Calculated properties

1. B33 NiTi in Cmcm, -1.5% biaxial strain in the (001) plane: DFT-r2SCAN atomic volume 13.3 Å³ per atom; vs observed: unstrained NiTi (P21/m): volume 13.69 Å³/atom (diffraction)
2. PdNiB$_2$ in Pmn2$_1$: DFT-HSE06 atomic volume 9.1 Å³ per atom
3. WTaGeSi$_3$ in Amm2: r2SCAN+SOC atomic volume 14.3 Å³ per atom
4. Fe$_3$As$_2$ in P-3m1: DFT (LDA) atomic volume 12.4 Å³ per atom
5. K$_2$TlCl$_3$ in Immm, under biaxial strain of +0.5% in the (100) plane: SevenNet-0 (machine-learned potential) atomic volume 33.2 Å³ per atom
6. zinc(II) oxide (ZnO), +0.5% [1-100] uniaxial strain: r2SCAN+D3(BJ) atomic volume 11.7 Å³ per atom; vs observed: unstrained ZnO (P63mc): volume 11.90 Å³/atom (293 K, diffraction)
7. Zr2Nb4C3 in P-3m1: r2SCAN+SOC atomic volume 15.0 Å³ per atom
8. SrZnGa in Imm2: DFT-r2SCAN atomic volume 23.5 Å³ per atom
9. CsK2TeH in P4/mmm: revTPSS atomic volume 35.3 Å³ per atom
10. AgTlSe in Pnma, under biaxial strain of -2.4% in the (010) plane: DFT-r2SCAN atomic volume 24.3 Å³ per atom; vs observed: unstrained AgTlSe (Pnma): volume 25.11 Å³/atom (diffraction)
11. MgCdZn$_2$Se$_2$S$_2$ in C2: DFT-PBEsol atomic volume 22.9 Å³ per atom
12. SiGeS2Se2 in C2/m: DFT (LDA) atomic volume 19.8 Å³ per atom
13. Al$_3$GaP$_2$As$_2$ in Amm2, -1.6% [100] uniaxial strain: r2SCAN-L atomic volume 21.4 Å³ per atom
14. CuK4O2RbSe in P4/mmm, No. 123: DFT-PBEsol atomic volume 27.4 Å³ per atom
15. Ag2In2Sb in P-3m1: MACE-MPA-0 (machine-learned potential) atomic volume 25.1 Å³ per atom
16. Cd$_4$Co in I4/m, under biaxial strain of +1.5% in the (001) plane: PET-OMat-S (machine-learned potential) atomic volume 19.9 Å³ per atom